DFT results

We ran hybrid DFT (HSE06) on Be4S3Se (No. 215) and found that its ΔHf is -1.1 eV atom⁻¹.

We ran hybrid DFT (HSE06) on KLuMg6Se4S4 (P-3m1) and found that its theoretical minimum vertical gap between the valence and conduction bands is 2.95 eV.

We ran DFT (r2SCAN) on CdKMgPrS4 (No. 156) (remark: 4f moments left out) and found that its net spin moment is 0.0 Bohr magnetons per atom.

We ran r²SCAN+rVV10 on GeHgTe4Zn (No. 82) and found that its incompressibility is 31 GPa.

We ran DFT (r2SCAN) on Cu6Ge2HI7 (No. 156) and found that its theoretical Kane energy at the minimum direct band gap is 0.72 eV.

When O4SnZr (No. 31) is calculated with DFT (r2SCAN), the incompressibility is 209 GPa.

When HgCdIn4Se8 (F-43m) (temperature: 300) is calculated with DFT (r2SCAN), the c-axis κ_lat at 300 K from first-principles Boltzmann transport (r²SCAN) is 1.37 W/m·K.

When paramelaconite (Cu4O3) is calculated with r²SCAN+U, the largest local moment is 0.64 μB, the magnetisation μ0M is 0.00 T and the lowest energy among non-FM spin configurations, referenced to FM is -18 meV per magnetic atom. Measurements on it find an ordered moment of 0.46 μB (single crystal, for Cu, single-crystal neutron diffraction).

We ran r²SCAN+U on Nb3V3O8 (P2/m) and found that its ΔHf is -2.5 eV atom⁻¹.

We ran r²SCAN+rVV10 on Cs6PdRb2 (No. 225) and found that its mean atomic volume is 90 Å^3/atom.

We ran Boltzmann equation in r²SCAN+rVV10, with Si's mass set to 118.7 on MgSi2H2Br2 (R-3m) (temperature: 300, mass of: Si, mass: 118.7) and found that its phonon mean free path at 50% cumulative lattice thermal conductivity at 300 K (BTE, r2SCAN, one element's mass changed) is 16.1 nm.

We ran r²SCAN, for the best-conducting or the mean polarisation on TiW4 (No. 166) (remark: above a zero of ε1 at 2.05 eV that is too damped to count) and found that its first plasmon energy Ep (best-conducting or mean polarisation) is 15.88 eV.

When Ag3Ge4P6Sn (No. 121) is calculated with r²SCAN with the gap of HSE06, with independent particles, the imaginary refractive index k of the film at 365 nm is 2.36 and the index of refraction of the film at 365 nm is 4.12.

When cubic gallium(III) nitride (temperature: 300, grain: 20) is calculated with DFT (PBEsol), the κ_lat,c (300 K, BTE, PBEsol) is 215.56 W/m·K. In the lab, GaN (wurtzite, P63mc) shows a thermal conductivity of 225 W/(m K) (along c, low defect density, natural isotopes).

We ran DFT (r2SCAN) on CuMg (No. 221) and found that its mean atomic volume is 15 Å^3/atom.

When vanadium(IV) sulfide (VS2) (No. 194) is calculated with HSE06+D3, the ΔHf is -1.0 eV atom⁻¹.